SnGeO4 in I41md / DFT (PBEsol) (remark: without LO-TO splitting) / highest-frequency Γ mode without LO–TO splitting: 797 cm-1
Zr2CrFe3 in R-3m / hybrid DFT (HSE06) (remark: not the ground state; doubtful) / V/N: 17 Å³ per atom
orthorhombic IrRh5Co4 in Cmmm / DFT (PBEsol) (remark: not the ground state) / E_f: 0.1 eV atom⁻¹
rhombohedral Li4SrSb2 in R-3m / hybrid DFT (HSE06) / theoretical band gap E_g: 1.2 eV
monoclinic RbBiO2 in C2/c / r2SCAN+D3(BJ) / relative permittivity ε_r (electronic contribution, averaged over directions): 3.817 / static refractive index n(0) averaged over directions: 1.954
chalcopyrite AgAlSe2 in I-42d, +1% uniaxial strain along [100] / DFT (r2SCAN) / V/N: 25 Å³ per atom [observed: unstrained AgAlSe2 (I-42d): volume 23.83 Å³/atom (diffraction)]
monoclinic RhAlBr6 in C2 / HSE06+D3 / a-axis lattice constant: 6.326 Å / b-axis lattice constant: 10.95 Å / unit cell dimension c: 6.632 Å / density: 4.617 g cm⁻³ / average nearest-neighbor distance: 2.476 Å / interaxial angle β in the conventional cell: 107.5 deg
Be3MgSeTe3 in R3m, -0.8% uniaxial strain along [0001] / hybrid DFT (HSE06) / theoretical smallest valence-to-conduction band gap at the same k-point: 2.481 eV / strain energy per atom: 0.549 meV atom⁻¹ / applied uniaxial stress (σ > 0 for tension): -0.938 GPa
CsKAuSb in P21/m, at 2 GPa / DFT (r2SCAN) / a-axis lattice constant: 6.188 Å / b-axis lattice constant: 6.513 Å / unit cell dimension c: 7.263 Å / density: 5.887 g cm⁻³ / average nearest-neighbor distance: 3.109 Å / avg. NN distance at the Sb site (2 neighbors): 2.646 Å
monoclinic Al2SSe2 in Cm, fixed Ga2SSe2 cell / hybrid DFT (HSE06) / theoretical smallest valence-to-conduction band gap at the same k-point: 2.271 eV
trigonal ZrSn3S7Se in P3m1, shear strain of +2.25% between the [11-20] and [1-100] directions / HSE06+D3(BJ) / theoretical band gap E_g: 1.2 eV
LaBiRuAlO6 in R3, at 6 GPa / PBEsol+SOC / theoretical band gap E_g: 0.0 eV
rhombohedral Zn7S5Te2 in R3m / DFT (PBEsol) / theoretical smallest valence-to-conduction band gap at the same k-point: 0.180 eV
tetragonal TiGeO4 in I-4m2, fixed TiSnO4 cell / DFT (PBEsol) (remark: without LO-TO splitting) / highest-frequency Γ mode without LO–TO splitting: 605 cm-1
orthorhombic Na3Ta2NbO9 in Cmmm / DFT (PBEsol) / bulk elastic modulus: 202 GPa
trigonal Ba3SrTa2O9 in P-3m1, biaxial ε_∥ = +1.2%, (10-10) plane / HISS / theoretical smallest valence-to-conduction band gap at the same k-point: 5.870 eV / strain energy per atom: 2.601 meV atom⁻¹ / direction-averaged in-plane stress σ_ip (positive for tension): 2.222 GPa
monoclinic Ga2B2N2SbAs in Cm / hybrid DFT (HSE06) / E_f: -0.1 eV atom⁻¹
orthorhombic Ag2HgSnS2Se2 in Fmm2, biaxial ε_∥ = +2.4%, (001) plane / DFT (r2SCAN) / V/N: 27 Å³ per atom
hexagonal Fr6Se2IBr in P-6m2 / DFT (r2SCAN) / V/N: 59 Å³ per atom
rhombohedral CoTaO3 in R-3 / DFT (r2SCAN) (remark: doubtful) / electron effective mass: 2.15 m0
cubic LuIr4Au in F-43m, fixed LuNi4Au cell / hybrid DFT (HSE06) (remark: without LO-TO splitting) / highest-frequency Γ mode without LO–TO splitting: 397 cm-1
rhombohedral CdHgSTe in R3m / MACE-MPA-0 (machine-learned potential) / E_f: -0.3 eV atom⁻¹
triclinic CuAgIn2Se2Te2 in P1, shear strain of +1.5% between the [010] and [100] directions / hybrid DFT (HSE06) / theoretical smallest valence-to-conduction band gap at the same k-point: 0.895 eV / strain energy per atom: 0.526 meV atom⁻¹ / σ_shear: 0.384 GPa
trigonal InAl2P3 in P3m1, at 1 GPa / DFT-LDA / theoretical band gap E_g: 1.2 eV